| compound | space group | system | functional | remark | result | experiment |
|---|---|---|---|---|---|---|
| ordered Cd₀.₅Zn₀.₅Te | P-4m2, No. 115 | - | HSE06 | - | theoretical electronic band gap 1.73 eV | - |
| Cl₆Cu₂Te | R-3, No. 148 | - | PET-MAD-S 1.6+D3(BJ) (machine-learned potential) | - | B0 18 GPa | - |
| cubic indium(III) oxide | - | (111) biaxial strain, ε∥ = +3%, ε⊥ = 0 | PBEsol | without LO-TO splitting | ω_max(Γ) 557 cm^-1 | unstrained In2O3 (cubic bixbyite, Ia-3): highest zone-centre phonon 628 cm⁻¹ (powder, 300 K, Raman scattering) |
| wurtzite-derived N₃PZn₂ | - | uniaxially strained by +2% along [100] | LDA | - | strain energy 3.553 meV atom⁻¹; uniaxial normal stress (compression negative) 5.516 GPa | - |
| GaN₅Sc₃Y | R3m, No. 160 | - | PBEsol | doubtful | orientation-averaged phonon thermal conductivity at 300 K 6.399 W/(m·K); phonon thermal conductivity perpendicular to the c-axis at 300 K 7.828 W/(m·K); phonon thermal conductivity along the c-axis at 300 K 3.539 W/(m·K); average lattice thermal conductivity of the isotopically pure crystal at 300 K 6.413 W/(m·K) | - |
| CdI2-type silicon disulfide | P-3m1, No. 164 | uniaxially strained by +1% along [11-20] | rev-vdW-DF2 | without LO-TO splitting | ω_max(Γ) 554 cm^-1 | unstrained SiS2 (bulk chain structure of edge-sharing tetrahedra, Ibam): highest zone-centre phonon 630 cm⁻¹ (Raman) |
| AgCu2PS4 | Pmn21 | -0.8% biaxial strain in the (001) plane | B3PW91 | - | theoretical direct band gap 2.982 eV | - |
| CsSe₂Y | P-3m1, No. 164 | - | PBEsol | - | heat of formation -1.72 eV/atom | - |
| AlAsGaInSb₂ | Cc, No. 9 | - | MACE-MPA-0 (machine-learned potential) | - | cell volume per atom 29.4 Å³/atom | - |
| AlAsGa₂Sb₂ | P3m1, No. 156 | - | PET-OMat-S (machine-learned potential) | - | heat of formation -0.18 eV/atom | - |
| Sn2Pb3Si3 | Cmm2 | - | LDA | - | cell volume per atom 28.7 Å³/atom | - |
| PbSSeZn | P6₃mc, No. 186 | at p = 1 GPa | rVV10 | without LO-TO splitting | ω_max(Γ) 241 cm^-1 | - |
| AgO₂Rb | Pmmm, No. 47 | constrained to the KAgO₂ lattice | vdW-DF-C09 | without LO-TO splitting | ω_max(Γ) 588 cm^-1 | - |
| Ag₂B | Immm, No. 71 | - | HSE06 | - | theoretical electronic band gap 0.00 eV | - |
| Mg₅O₆Zn | R32, No. 155 | - | HSE06 | - | theoretical direct band gap 4.449 eV | - |
| Sr3VAsO8 | R3m | - | AM05 | - | cell volume per atom 14.0 Å³/atom | - |
| Zr2Zn | I4/mmm | - | r2SCAN | - | average DOS within approximately ±0.2 eV of the Fermi level 0.943 states/eV per atom; average Fermi velocity 3.347 10⁵ m/s; isotropically averaged Drude plasma energy 4.046 eV; basal-plane Drude plasma energy ħω_p 4.372 eV; c-axis Drude plasma frequency 3.299 eV; mean ρ0 × λ over crystal directions 12.05 10⁻¹⁶ Ω m² | - |
| AgAl₅Ti | P4/mmm, No. 123 | - | mBEEF | - | average DOS within approximately ±0.2 eV of the Fermi level 0.363 states/eV per atom | - |
| LiZrSe2 | P-3m1 | -0.75% uniaxial strain along [0001] | PBEsol | without LO-TO splitting | ω_max(Γ) 337 cm^-1 | - |
| Al₃InSe₃Te | Cm, No. 8 | - | r2SCAN+D3(BJ) | - | theoretical density 4.199 g/cm^3; mean nearest-neighbour distance 2.500 Å; cell length a 17.20 Å; b 3.875 Å; c 6.708 Å; lattice parameter β (conventional cell) 97.69 degrees | - |
| Ba2MgCd3Ge4 | C222 | -1% biaxial strain in the (001) plane | PBEsol | - | strain energy 1.205 meV atom⁻¹; ⟨σ∥⟩ (tension positive) -0.935 GPa | - |
| ordered Rb₂Se₀.₅Te₀.₅ | R-3m, No. 166 | - | PBEsol | - | cell volume per atom 45.9 Å³/atom | - |
| La₂Mn₂O₃Te₂ | Immm, No. 71 | - | PET-OMat-S (machine-learned potential) | - | frequency of the lowest Γ-point optical mode (negative values denote imaginary frequencies) 38.92 cm^-1 | - |
| La3TaO7 | C2221 | - | r2SCAN | without LO-TO splitting | ω_max(Γ) 815 cm^-1 | - |
| Heusler YAu2In | Fm-3m | - | PBEsol+SOC | - | average DOS within approximately ±0.2 eV of the Fermi level 0.416 states/eV per atom | - |
| PbPt₂SiTi₂ | P-4m2, No. 115 | - | PBEsol | - | heat of formation -0.72 eV/atom | - |
| AlV | Cmcm, No. 63 | - | WC | - | average DOS within approximately ±0.2 eV of the Fermi level 0.667 states/eV per atom; average Fermi velocity 2.846 10⁵ m/s | - |
| Ca₃Cd₂P₄ | C2/m, No. 12 | - | PBEsol | without LO-TO splitting | ω_max(Γ) 393 cm^-1 | - |
| B₄Rh₂Ta | Immm, No. 71 | uniaxially strained by -0.75% along [001] | SevenNet-0 (machine-learned potential) | doubtful: it relaxed to a cell whose proportions differ from the given one's by over 8%; without LO-TO splitting | ω_max(Γ) 644 cm^-1 | - |
| TiMoRuPt | Ama2 | - | PBEsol | without LO-TO splitting | ω_max(Γ) 370 cm^-1 | - |
| GaHfPt | P6₃/mmc, No. 194 | - | PBEsol | - | C33 195.1 GPa; C44 45.92 GPa; Poisson's ratio (Voigt–Reuss–Hill average) 0.337; speed of sound (longitudinal, polycrystalline) 4.165 km s⁻¹; vt (polycrystal) 2.066 km s⁻¹; elastic-constant Debye temperature TD 271.1 K | - |
| I₆NiSr₂ | C2/m, No. 12 | - | HSE06 | - | harmonic mean of the directional hole effective masses 1.043 m₀; largest on-site spin moment 1.605 μB | - |